DFT results

ordered TiNbSi1.25Ge0.75 (space group #6), uniaxial strain ε = -0.75% along [100]; GGA-PBEsol; volume: 15.3 Å³/atom
rutile hafnium oxide; GGA-PBEsol (remark: without LO-TO splitting); top optical phonon: 799 cm-1; vs observed: HfO2 (P21/c): highest zone-centre phonon 773 cm⁻¹ (Raman scattering)
Al2 Ca1 Si2 (space group #164); GGA-PBE; lowest optical phonon at the zone centre (negative if imaginary): 118.4 cm⁻¹
Cd1 In2 Li4 Pd1 (space group #160); PET-OMAD-S (machine-learned potential); energy of formation: -0.40 eV/atom
Li5 Mn1 O4 (space group #41); PBE+U; lattice constant a: 4.592 Å; lattice constant b: 9.096 Å; lattice constant c: 9.575 Å
In2Ga2SSe3 (space group P3m1); SevenNet-0+D3(BJ) (machine-learned potential); energy of formation: -0.54 eV/atom
Ir2 Rh1 (space group #164), cell parameters taken from RhCo2; GGA-PBE; mean distance to the nearest neighbour: 2.567 Å; mean distance from the Ir site to its 12 nearest neighbours: 2.593 Å
silica (SiO2) (space group #180); GGA-PBEsol; theoretical smallest direct gap: 5.718 eV; vs observed: SiO2 (P42/mnm): optical gap 8.75 eV (single crystal, 290 K, optical absorption threshold)
GaTe, sheet, -2% biaxial strain in its plane; HSE06@PBE; theoretical band gap: 2.22 eV
Cd6S5Se (space group P-4m2); GGA-PBE; theoretical smallest direct gap: 0.995 eV
ordered BaZr0.5Ti0.5O3 (space group #25), at 6 gigapascals; HSE; theoretical smallest direct gap: 4.269 eV
lanthanum scandate (LaScO3) (space group #156); MACE-MPA-0+D3(BJ) (machine-learned potential); lowest optical phonon at the zone centre (negative if imaginary): 123.2 cm⁻¹